Calculated properties

Task: estimate the PET-OMat-S (machine-learned potential) result for trigonal Bi3Sb2Te [P-3m1, no. 164] (remark: doubtful: it relaxed to a cell whose proportions differ from the given one's by over 8%).
Answer: bulk modulus K 48 GPa

Q: What does PET-MAD-S 1.6 (machine-learned potential) give for cubic Zr3InB [Pm-3m, no. 221]?
A: The bulk modulus K is 118 GPa.

Task: estimate the PET-OMat-S+D3(BJ) (machine-learned potential) result for SrRuZnH6 [R3m].
Answer: bulk modulus K 56 GPa

Task: estimate the PBEsol result for orthorhombic PbSi3CGe3 [Amm2, no. 38].
Answer: bulk modulus K 75 GPa

Q: What does LDA give for Ba3OS2 [P-3m1]?
A: The bulk modulus K is 58 GPa.

Task: estimate the PBEsol result for marcasite-type OsSb2.
Answer: bulk modulus K 144 GPa

Task: estimate the rev-vdW-DF2 result for trigonal Sn3SSe3Te2 [P3m1, no. 156].
Answer: bulk modulus K 30 GPa

Q: What does PBEsol give for rock salt RbH [Fm-3m, no. 225]?
A: The bulk modulus K is 12 GPa.
Measurements on it find a bulk modulus of 10 GPa (powder, high-pressure X-ray diffraction).

Q: What does HSE06 give for monoclinic ZnPb3S4 [C2/m, no. 12] (remark: doubtful: it relaxed to a cell whose proportions differ from the given one's by over 8%)?
A: The bulk modulus K is 25 GPa.

Task: estimate the PBEsol result for hexagonal Zr3Au3Cu2 [P-62m, no. 189].
Answer: bulk modulus K 148 GPa

Task: estimate the PBEsol result for monoclinic Zn3AsClI2 [Pm, no. 6].
Answer: bulk modulus K 30 GPa

Q: What does PBEsol give for orthorhombic Sr2RuRhFe2Si4 [C222, no. 21]?
A: The bulk modulus K is 91 GPa.